We ran DD-r2SCANH+SOC on LiAgPbSnS2Se2 (No. 1) and found that its calculated energy band gap is 1.77 eV.
We ran HSE06 hybrid DFT on SrCuSi3 (No. 107) and found that its calculated energy band gap is 0.00 eV.
When SiSn (P-6m2) is calculated with HSE06 hybrid DFT, the calculated energy band gap is 0.69 eV.
When InAlBP3 (No. 8) (keeping the InAlBAs3 lattice) is calculated with DFT (PBEsol), the calculated energy band gap is 0.60 eV.
We ran DFT-LDA on Zr2CSb (No. 194) and found that its calculated energy band gap is 0.00 eV.
When molybdenum dinitride (No. 187) (under 16 GPa) is calculated with HSE06 hybrid DFT, the calculated energy band gap is 1.41 eV.
We ran B3LYP on Rb2SeCl4I2 (I4/m) and found that its calculated energy band gap is 2.57 eV.
We ran HSE06+D3(BJ) on WMo3SSe7 (No. 156) and found that its calculated energy band gap is 1.07 eV.
When PdCu (Pm-3m) at ambient pressure is measured, the band gap is 0 eV (metallic, no gap). We ran HSE06 hybrid DFT on B2 PdCu (under 4 GPa) and found that its calculated energy band gap is 0.00 eV.
When RhSc2AlS6 (No. 148) is calculated with DD-PBE0, the calculated energy band gap is 1.12 eV.
We ran evGW0@r2SCAN on Al3Ga2NPAs3 (No. 8) and found that its calculated energy band gap is 1.45 eV.
When Sr2ZrMnO6 (No. 225) is calculated with MS-B86bl (remark: not the ground state), the calculated energy band gap is 2.02 eV.